First-principles data

hexagonal Mn$_4$SnC$_2$As (space group P$\bar{6}$m2); HSEsol (remark: not the ground state); calculated energy band gap: 0.00 eV
tetragonal Zn$_2$InSb$_2$ (space group I4/mmm), under biaxial strain of +2.4% in the (110) plane; WC; calculated energy band gap: 0.00 eV
monoclinic Sr$_4$CuAg$_3$Zn$_2$ (space group Cm), under biaxial strain of +2% in the (001) plane; DFT (r2SCAN); calculated energy band gap: 0.00 eV
monoclinic BaSi$_4$O$_9$ (space group C2); hybrid DFT (HSE06); calculated energy band gap: 6.23 eV
2H-molybdenum ditelluride, strained +4.5% in shear between [11$\bar{2}$0] and [0001]; DD-r2SCANH; calculated energy band gap: 1.13 eV; vs observed: unstrained MoTe2 (2H, P63/mmc): band gap 1.0 eV (indirect, bulk)
monoclinic Zr$_2$Ta$_2$NbCo (space group C2/m), -1% [001] uniaxial strain; MS1; calculated energy band gap: 0.00 eV
GeSn4S7Se3 (space group P3m1); PBE0; calculated energy band gap: 1.37 eV
B2S2O9 (space group C2); mTASK; calculated energy band gap: 10.32 eV
tetragonal Sr$_2$Mn$_3$Sb$_2$O$_2$ (space group I4/mmm), ferromagnetic; DFT (PBEsol); calculated energy band gap: 0.00 eV
monoclinic Cu$_4$Al$_2$InBS$_8$ (space group C2), under biaxial strain of -0.5% in the (001) plane; DD-r2SCANH; calculated energy band gap: 2.75 eV
MgAgAlSe3 (space group Cm), -3% uniaxial strain along [010]; GW (G0W0@HSE06); calculated energy band gap: 2.37 eV
orthorhombic ZrPdSi (space group Pnma), +4.5% (001) biaxial strain, out-of-plane dimension fixed; hybrid DFT (HSE06); calculated energy band gap: 0.00 eV
1T-zirconium diselenide; hybrid DFT (HSE06); calculated energy band gap: 0.97 eV; vs observed: band gap 1.12 eV (single crystal, optical absorption)
tetragonal Fe$_4$IrPd$_3$ (space group P4/mmm); HISS; calculated energy band gap: 0.00 eV
BeZn4Te5 (space group I-4); DD-PBE0; calculated energy band gap: 2.47 eV
monoclinic Sn$_2$HfF$_8$ (space group C2/m), under biaxial strain of -1.5% in the (001) plane; hybrid DFT (HSE06); calculated energy band gap: 5.00 eV